Calculations on ordered PdSn0.5Ge0.5 (#31) (-3% axial strain in the [100] direction) with revPBE yield a calculated E_gap of 0.0 eV. With r²SCAN, we obtain for In3GaSe4 (I-42m) (remark: without LO-TO splitting) a highest Γ-point phonon frequency of 254 cm^-1. With rev-vdW-DF2, we obtain for AlGa2B3N6 (#146) an electron band mass of 0.52 m0. Calculations on Se (#152) (-1% (0001) biaxial strain) with vdW-DF2 yield a V/N of 31 Å³/atom. As measured, unstrained Se (P3121) has a volume of 26.10 Å³/atom (diffraction). With r²SCAN, we obtain for ordered NaTa0.5Nb0.5O3 (#225) (-1% axial strain in the [110] direction) an energy difference ΔE with respect to the unstrained lattice of 1.016 meV/atom and a uniaxial stress (tension positive) of -2.487 GPa. Calculations on 2H-SnS2 (#164) with DFT-LDA yield a calculated E_gap of 1.0 eV. In the lab, it shows a band gap of 2.22 eV (CdI2 type, single crystal, 300 K, indirect, allowed transitions, optical absorption). With HSE06@PBE, we obtain for a two-dimensional structure of MoS2 (in-plane strain: +1.2%, biaxial) an IP of 6.1 eV. With GGA-PBE, we obtain for Ni3Pd (Cmmm) a length of lattice vector a of 2.657 angstrom, a length of lattice vector b of 4.360 angstrom, a lattice parameter c of 8.529 angstrom, a theoretical density of 9.496 g/cc, a nearest-neighbor distance averaged over all atoms of 2.448 angstrom and a shortest bond length from Ni to its first coordination sphere of 2.413 angstrom. With MACE-MPA-0 (machine-learned potential), we obtain for ordered Ge0.25Si0.75O2 (#143) (-0.8% axial strain in the [0001] direction) an energy difference ΔE with respect to the unstrained lattice of 0.642 meV/atom and a uniaxial stress (tension positive) of -1.525 GPa. Calculations on Ni4HfSrSi4 (#12) (+3% (010) biaxial strain) with MACE-MPA-0 (machine-learned potential) yield a V/N of 16 Å³/atom. Calculations on Nb2S5 (#139) (2 GPa) with GGA-PBE yield a V/N of 33 Å³/atom. Calculations on TiBiFe2O6 (R3) (+1.5% biaxial strain in the (0001) plane) with revTPSS yield a density of states within about 0.2 eV of the Fermi energy of 0.695 states/eV per atom, a spin polarization near the Fermi level of -22.18 % and a maximum spin magnetic moment on a single atom of 3.654 μB. Calculations on WAlN2 (#166) with PET-MAD-S 1.6 (machine-learned potential) yield a heat of formation of -0.8 eV/atom. With PET-MAD-S 1.6 (machine-learned potential), we obtain for ordered Ta0.5Nb0.5C (#187) a GH of 109.5 GPa, a VRH Young's modulus of 286.1 GPa, an isotropic Poisson ratio (VRH) of 0.306, a vL (polycrystal) of 6.437 km/s, a vt (polycrystal) of 3.405 km/s and a θD from the mean sound velocity of 480.8 K. With SCAN, we obtain for Sc2YN3 (#123) (-1.5% (100) biaxial strain) a calculated E_gap of 0.2 eV. Calculations on rock-salt NaCl (Fm-3m) (+2% uniaxial strain along [001], other dimensions held) with PET-MAD-S 1.6 (machine-learned potential) yield a min. optical phonon freq. at Γ (imag. as negative) of 143.9 cm^-1. With SevenNet-0+D3(BJ) (machine-learned potential), we obtain for Zr3SiO8 (#115) a heat of formation of -3.0 eV/atom. With GGA-PBE, we obtain for ordered HfGe0.5Sn0.5 (#160) a stiffness matrix element C13 of 76.61 GPa, a stiffness matrix element C33 of 169.5 GPa, a stiffness matrix element C44 of 69.64 GPa, an isotropic Poisson ratio (VRH) of 0.302, a vL (polycrystal) of 3.783 km/s and a vt (polycrystal) of 2.013 km/s. With GGA-PBEsol, we obtain for AgPdPtCo (#47) (remark: doubtful: it includes the strain energy of another functional's geometry) a heat of formation of 0.2 eV/atom. With GGA-PBEsol, we obtain for AlN a stiffness matrix element C33 of 355.5 GPa and a stiffness matrix element C44 of 111.7 GPa. Measurements on it find a C33 of 389 GPa (wurtzite, 298 K) and a C44 of 118 GPa (hexagonal, single crystal, 298 K). Calculations on Sn2AuSb2 (#41) (+2% (001) biaxial strain) with GGA-PBEsol yield a calculated E_gap of 0.0 eV. With DFT-LDA, we obtain for WNbCa2O6 (#83) (8 GPa) a V/N of 11 Å³/atom. With PBE+U, we obtain for Al3Pt6Gd2 (#167) a net spin moment of 1.3 μB per atom. Calculations on ordered W0.5Mo0.5N (#164) (8 GPa) with PET-OMAD-S (machine-learned potential) yield a V/N of 10 Å³/atom.